Simulation summary

tetragonal La2CaAl in P4mm / MACE-MPA-0 (machine-learned potential) / minimum optical phonon frequency ω_min at the Γ point (imaginary modes negative) 56.23 cm-1
LiInTe2 in R-3m / DFT (PBEsol) / minimum optical phonon frequency ω_min at the Γ point (imaginary modes negative) 45.35 cm-1
orthorhombic Sr2Pt2In in Immm / PET-OMat-S (machine-learned potential) / ΔHf -0.8 eV/atom
orthorhombic Al3Ti3In2 in Amm2, at the lattice parameters of Mg3Ti3In2 / DFT (r2SCAN) / N(E) within ~0.2 eV of EF 0.796 states/eV per atom / spin polarization near EF -3.93 % / highest spin magnetic moment among all atomic sites 0.641 μ_B
monoclinic CdHg2TeSSe in P2_1 / GAM / ΔHf -0.2 eV/atom
rhombohedral In3Al2Sb2As3 in R3m, -2% [1-100] uniaxial strain / PET-MAD-S 1.6 (machine-learned potential) / minimum optical phonon frequency ω_min at the Γ point (imaginary modes negative) 29.42 cm-1
Ga2AlP2Sb in P3m1, at 3 GPa / PBEsol+D3 / average volume per atom 22 Å3/atom
tetragonal BaMnAs in P4/nmm / vdW-DF-C09 / ΔHf -0.5 eV/atom
orthorhombic PtGe2 in Pnnm / DFT (r2SCAN) / N(E) within ~0.2 eV of EF 0.336 states/eV per atom / orientationally averaged unscreened plasma frequency 4.334 eV / mean ρ0 × λ over crystal directions 17.11 10⁻¹⁶ Ω m²
Pd5In in P-62m / hybrid DFT (HSE06) / ΔHf -0.4 eV/atom
Ta5VCN2 in P3m1 / DFT (PBEsol) (remark: without LO-TO splitting) / top zone-centre optical mode 681 cm-1
K2PbSe2O8 in R-3m / HSE06+BSE / electron–hole binding energy of the lowest direct excitonic state 1.553 eV / photon energy of the first optically allowed exciton resonance 4.111 eV / BSE refractive index at 589 nm 1.935
Rh2CdIn in P4/mmm / hybrid DFT (HSE06) / average volume per atom 16 Å3/atom
hexagonal Pt5Au in P-62m / DFT (PBEsol) / average volume per atom 15 Å3/atom
trigonal GaSnSe3 in P-31m, +0.75% biaxial strain parallel to (0001) / rVV10 / N(E) within ~0.2 eV of EF 0.114 states/eV per atom / energy relative to the unstrained structure 1.082 meV per atom / direction-averaged in-plane stress σip (positive for tension) 0.824 GPa
triclinic Be2Zn3CdSe3STe2 in P1 / DFT (PBEsol) / highest Γ-point phonon frequency of the simulation cell 495.3 cm-1 / formation energy referenced to the P1 phases of Be2Zn3CdSe4Te2 and Be2Zn3CdS4Te2 1.980 meV per atom
orthorhombic Hf2Ti2CN2 in Imm2 / DFT (r2SCAN) / electrical resistivity at 300 K 47 μΩ-cm
hexagonal RbBeP in P6_3/mmc / DFT (PBEsol) (remark: without LO-TO splitting) / top zone-centre optical mode 595 cm-1
orthorhombic GaBNP in Pmc2_1 / PBEsol on HSE06 bands with spin–orbit coupling / one-third of the trace of the electron mobility tensor at 300 K 364.1 cm² V⁻¹ s⁻¹ / hole mobility μh at 300 K (averaged over directions) 187.7 cm² V⁻¹ s⁻¹
Hf3ZrH8 in I4/mmm / DFT (PBEsol) / N(E) within ~0.4 eV of EF 0.193 states/eV per atom / highest Γ-point phonon frequency of the simulation cell 1379 cm-1 / formation energy referenced to the I4/mmm phases of ZrH2 and HfH2 -1.457 meV per atom
tetragonal La3Ga2 in I4/mmm, +3% biaxial strain parallel to (001) / WC / N(E) within ~0.2 eV of EF 1.215 states/eV per atom / direction-averaged in-plane stress σip (positive for tension) 1.144 GPa
HgPSeS2 in C2/m / HSE06+D3 (remark: without LO-TO splitting) / top zone-centre optical mode 593 cm-1
trigonal NbPtS2Se2 in P-3m1 / BEEF-vdW (remark: doubtful: it relaxed to a cell whose proportions differ from the given one's by over 8%) / ΔHf -0.6 eV/atom
tetragonal BaPtIn3 in I4mm / DFT (LDA) / ΔHf -0.6 eV/atom
Ir, +1.6% [110] uniaxial strain / r2SCAN+rVV10 / average volume per atom 14 Å3/atom; vs measured: unstrained Ir (Fm-3m): volume = 14.15 Å³/atom (diffraction)
orthorhombic SrCaCdAsP in Cmc2_1 / HISS+SOC (remark: doubtful) / average electron effective mass 0.17 m₀
tetragonal LaYMo2B2N2 in P4mm / DFT (r2SCAN) / density ρ 6.995 g cm⁻³ / mean nearest-neighbour distance 1.948 Å / unit-cell parameter a 3.645 Å / unit-cell edge length c 8.388 Å / mean distance d_avg of the 4 nearest atoms from the Mo site 2.436 Å
orthorhombic Ga3AlPAs3 in Pmm2 / DFT (r2SCAN) / unit-cell parameter a 3.974 Å / b 3.974 Å / unit-cell edge length c 11.22 Å / density ρ 4.609 g cm⁻³ / mean nearest-neighbour distance 2.425 Å / minimum first-shell distance around Ga 2.395 Å
monoclinic CdInGaSe2Te2 in C2, pressurized to 1 GPa / DFT (PBEsol) (remark: doubtful) / static dielectric constant κ 12
Na3Sc2AlSb3H3 in R3 / DFT (r2SCAN) (remark: without LO-TO splitting) / top zone-centre optical mode 1503 cm-1
TiVGe2Si2 in F222 / PET-MAD-S 1.6 (machine-learned potential) / ΔHf -0.4 eV/atom
trigonal CaAl2Ge2O8 in P-3 / rigid-ion Morse (force field) / single-crystal elastic constant C44 35.91 GPa / highest Γ-point phonon frequency of the simulation cell 974.6 cm-1 / Poisson's ratio (Voigt–Reuss–Hill average) 0.316 / polycrystalline longitudinal sound velocity 6.747 km s⁻¹ / transverse sound velocity vt of the polycrystalline aggregate 3.499 km s⁻¹ / Debye temperature from elastic constants 491.4 K